* LaPdSi (P-6m2): optB88-vdW mean atomic volume 22.6 Å³/atom
* TaFeIr2 (I-4m2): DFT (LDA) (remark: not the ground state; doubtful) mean atomic volume 13.7 Å³/atom
* MgZnO2 (I41/amd), at 2.5 GPa: DFT-PBEsol mean atomic volume 9.4 Å³/atom
* hexagonal GaN, -1.2% axial strain in the [1-100] direction: PBEsol+D3 mean atomic volume 11.3 Å³/atom; vs experiment: unstrained GaN (P63mc): volume 11.52 Å³/atom (diffraction)
* Sc3As2S (Immm): hybrid DFT (HSE06) mean atomic volume 19.4 Å³/atom
* Y2ScGaN (P4/mmm): PET-MAD-S 1.6 (machine-learned potential) mean atomic volume 19.9 Å³/atom
* Cs3VO4 (Imm2): SG4 mean atomic volume 23.8 Å³/atom
* Pd4PtAg4 (I4/mmm), +2% uniaxial strain along [001]: DFT-PBEsol mean atomic volume 15.5 Å³/atom
* OsSn (P213): WC mean atomic volume 17.2 Å³/atom
* HfZrW2V4Ge4 (I4mm): DFT (LDA) mean atomic volume 14.8 Å³/atom
* HfTiS4 (P2/m): rVV10 mean atomic volume 21.5 Å³/atom
* CdY4Se7 (Cm): PET-OMat-S (machine-learned potential) mean atomic volume 25.9 Å³/atom
* In3GaSb4 (Amm2): PET-MAD-S 1.6+D3(BJ) (machine-learned potential) mean atomic volume 32.9 Å³/atom
* Mo3W2Al (P4/mmm): PET-OMat-S (machine-learned potential) mean atomic volume 15.7 Å³/atom
* CoPt2Pd (P-1): hybrid DFT (HSE06) mean atomic volume 14.6 Å³/atom
* FrRbCuAgTe2 (C2/m): hybrid DFT (HSE06) mean atomic volume 35.4 Å³/atom